Calculated properties

rutile SnO2, under uniaxial strain of +3% in the [001] direction, other dimensions fixed; HSE06@PBE; calculated bandgap 2.28 eV; vs measured: unstrained SnO2 (P42/mnm): band gap 3.5 eV (approximate)
Li8VO6 (R-3), under biaxial strain of +2.25% in the (0001) plane, other dimensions fixed; PBE; maximum local spin moment 1.076 μ_B
CsTlPb2F6 (R3); SevenNet-0 (machine-learned potential); cell volume per atom 22.5 A^3/atom
wurtzite ZnO, uniaxially strained by +3% along [0001]; GW (G0W0@PBE); calculated bandgap 1.91 eV; vs measured: unstrained ZnO (P63mc): band gap 3.44 eV (0 K)
orthorhombic CrVO4 (Cmcm), biaxially strained by +1.6% in the (010) plane; PBEsol (remark: not the ground state); a 5.622 Å; b lattice parameter 8.090 Å; lattice parameter c 6.094 Å; mass density 4.001 g/cm³; ⟨dNN⟩ 1.753 Å; shortest O–X distance (X in the first shell) 1.664 Å; vs measured: CrVO4 (Cmcm): a = 5.568, b = 8.208, c = 5.977 Å (diffraction, on the paper's own axes)
fcc Pd; PBE; density of electronic states g(E) within roughly 0.2 eV on either side of the Fermi level 2.250 states/eV per atom; Fermi velocity averaged over the Fermi surface 2.679 10⁵ m/s; Voigt–Reuss–Hill shear modulus 41.44 GPa; Hill-averaged Young's modulus 114.9 GPa; C11 196.3 GPa; C12 155.2 GPa; vs measured: shear modulus 43 GPa (polycrystal, 298 K, coarse-grained, ultrasonic), Young's modulus 123 GPa (polycrystal, conventional grain size), C11 227 GPa (single crystal), C12 177.1 GPa (single crystal, 293 K, ultrasonic)
GaAlNP (Pmm2), under uniaxial strain of +1% in the [100] direction, other dimensions fixed; TPSS; electronic density of states at the Fermi level N(EF) 0.020 states/eV per atom
Ti2SiGeO8 (Imm2); PBEsol; cell volume per atom 9.5 A^3/atom
HfNbN2 (P4/mmm); PBE; density of electronic states g(E) within roughly 0.2 eV on either side of the Fermi level 0.432 states/eV per atom
paratellurite (TeO2); PBE; B0 42 GPa; vs measured: bulk modulus 44.4 GPa (tetragonal)
CdPtSe2 (P-3m1); PBE (remark: doubtful); density of electronic states g(E) within roughly 0.2 eV on either side of the Fermi level 0.110 states/eV per atom
Ga2AlPSb2 (P3m1), +1.5% biaxial strain in the (0001) plane; r2SCAN; cell volume per atom 26.8 A^3/atom
RbVMnO6 (Imma), biaxially strained by +1.5% in the (100) plane; LDA; cell volume per atom 12.6 A^3/atom
trigonal Te (P3121), -1.6% biaxial strain in the (0001) plane; PET-OMat-S+D3(BJ) (machine-learned potential); energy relative to the unstrained structure 0.400 meV atom⁻¹; direction-averaged in-plane stress σip (positive for tension) -0.134 GPa
Cr2AlNbSe6 (R3), +0.75% biaxial strain in the (0001) plane; PET-OMat-S (machine-learned potential); energy relative to the unstrained structure 0.789 meV atom⁻¹; direction-averaged in-plane stress σip (positive for tension) 0.786 GPa
Ba2SnZrO6 (P4/mmm); PBEsol; ΔEf -2.90 eV per atom
RbGaO2 (Fd-3m), under biaxial strain of +2% in the (001) plane, other dimensions fixed; LDA; electron effective mass m* 0.29 m₀
NbNi3 (Pmmn); PBE; longest Nb bond length in the first coordination shell 2.641 Å
HfZrSi2 (P2_1/c), uniaxially strained by -3% along [001]; PBEsol; a 6.490 Å; b lattice parameter 6.951 Å; lattice parameter c 6.259 Å; mass density 8.072 g/cm³; ⟨dNN⟩ 2.534 Å; shortest Hf–X distance (X in the first shell) 2.670 Å
CdZn5O6 (P3m1); LDA (remark: doubtful: it includes the strain energy of another functional's geometry); ΔEf -1.69 eV per atom
HfTiN2 (P-3m1); PET-OMat-S (machine-learned potential); C44 101.9 GPa; polycrystalline Poisson's ratio ν (Hill average) 0.273; aggregate compressional wave velocity VP 6.478 km s⁻¹; aggregate shear-wave velocity VS 3.622 km s⁻¹; Debye temperature ΘD from the average sound velocity 537.4 K
corundum-type In2O3; PBEsol (remark: doubtful: it includes the strain energy of another functional's geometry); total energy with respect to the Ia-3 structure 24.69 meV atom⁻¹
Sc3InN4 (I4/mmm); PBE; B0 188 GPa
AlGaO3 (R32); PBEsol; low-frequency dielectric constant 12.7